Simulation summary

Crystal & Symmetry & System & Theory & Result & experiment \\
\hline
thortveitite-type manganese(II) pyrovanadate & - & biaxial ε∥ = +1%, (100) plane & PBE+U & highest spin moment of any atom 4.643 μB; elastic strain energy 0.822 meV atom⁻¹; mean in-plane normal stress in the tension-positive convention 0.979 GPa & unstrained Mn2V2O7 (alpha, triclinic, P-1): ordered moment = 5.19 μB (single crystal, for Mn, 4 K, single-crystal neutron diffraction refinement) \\
hcp Mg & P63/mmc & started as hcp & GGA-PBEsol & elastic constant C33 70.67 GPa; elastic constant C44 19.25 GPa; E − E(P63/mmc) -6.48 meV atom⁻¹; polycrystalline Poisson's ratio ν (Hill average) 0.273; longitudinal wave velocity of the polycrystalline aggregate 6.021 km/s; transverse elastic wave velocity in the polycrystal 3.364 km/s & C33 = 61.7 GPa (experimental value quoted from the AIP Handbook), C44 = 17 GPa (hexagonal, single crystal, 298 K, adiabatic), Poisson's ratio = 0.291, longitudinal speed of sound = 5.78 km/s (polycrystal, 293 K), transverse speed of sound = 3050 m/s (298 K, annealed) \\
Al1 In1 O3 & No. 160 & - & SevenNet-0 (machine-learned potential) & minimum optical phonon frequency ω_min at the Γ point (imaginary modes negative) 168.6 cm⁻¹ & - \\
Al4PAs3 & R3m & - & GGA-PBEsol & orientationally averaged effective hole mass (harmonic average) 0.272 m0; G_VRH 40.93 GPa; VRH-averaged elastic modulus E 104.0 GPa; elastic constant C11 138.3 GPa; elastic constant C12 48.71 GPa & - \\
BaMoP2O8 & C2/m & +1% biaxial strain in the (001) plane & GGA-PBEsol & unit-cell parameter a 8.479 Å; b 5.319 Å; unit-cell parameter c 7.699 Å; calculated density 4.056 g/cc; mean nearest-neighbor separation 1.681 Å; shortest P–X distance (X in the first shell) 1.519 Å & BaMoP2O8 (C2/m): a = 8.178, b = 5.278, c = 7.802 Å (2 K, high-resolution neutron powder diffraction, on the paper's own axes) \\
Ge1 Si1 Ta1 Ti1 & No. 47 & biaxial ε∥ = -3%, (001) plane & PET-OMat-S (machine-learned potential) & elastic strain energy 13.24 meV atom⁻¹; mean in-plane normal stress in the tension-positive convention -4.723 GPa & - \\
K2NaFeF6 & Fm-3m & on the lattice of Rb2NaFeF6 & GGA-PBE & total magnetic moment per atom 0.50 μB per atom & - \\
Bi1 S1 Sb1 Te2 & - & 2D sheet & GGA-PBEsol & unit-cell parameter a 4.156 Å; mean nearest-neighbor separation 2.908 Å; vertical distance between the top and bottom atoms 7.183 Å & - \\